With PET-OMat-S (machine-learned potential), we obtain for C3 W4 (R3m) a minimum optical phonon frequency ω_min at the Γ point (imaginary modes negative) of 58.60 1/cm.
Calculations on N1 Sn2 Zn1 (C2/m) with r2SCAN yield an E_form of 0.4 eV atom⁻¹.
Calculations on Cu1 In1 Pd2 (Fm-3m) with r2SCAN+D3(BJ)-ATM yield an atomic volume of 15 Å³ per atom.
Calculations on zinc-blende gallium(III) antimonide (F-43m) with PET-OMat-S (machine-learned potential) (remark: without LO-TO splitting) yield a highest optical phonon frequency at Γ of 212 1/cm. As measured, it has a highest zone-centre phonon of 226 cm⁻¹ (by Raman scattering, on a bulk sample).
With LDA, we obtain for Hf2 N1 Si1 (Immm) an E_form of -0.7 eV atom⁻¹.
Calculations on Ag2 Pb1 Se2 (I4/mmm) with PBEsol yield an optical constant k at λ = 193 nm of 2.004.
Calculations on 1T-HfS2 (P-3m1) (-4.5% uniaxial strain along [11-20]) with PET-OMat-S+D3(BJ) (machine-learned potential) yield an elastic strain energy of 20.09 meV/atom and a uniaxial stress (tension positive) of -6.919 GPa.
Calculations on F6 Os1 Rb1 (R-3) with HSE06 yield a D_calc of 4.624 g cm⁻³, a ⟨dNN⟩ of 2.024 angstrom, a lattice parameter a of 7.837 angstrom, a c of 7.893 angstrom and an avg. NN distance at the Rb site (12 neighbors) of 3.127 angstrom. Experiment gives it a = 7.64 Å (powder X-ray diffraction).
Calculations on Sr2Sb2O2S3 (C2/m) (+2.4% biaxial strain in the (001) plane) with PBEsol+D3 yield an atomic volume of 22 Å³ per atom.
Calculations on Al1 B1 Ga3 N5 (R3m) with r2SCAN+SOC yield a computed lowest direct bandgap of 2.882 eV.
With LDA, we obtain for KHSe (I4mm) a directional harmonic mean hole mass ⟨1/mh*⟩⁻¹ of 0.772 m0.
With r2SCAN, we obtain for Ti1 Zr2 (P6/mmm) an E_form of 0.1 eV atom⁻¹.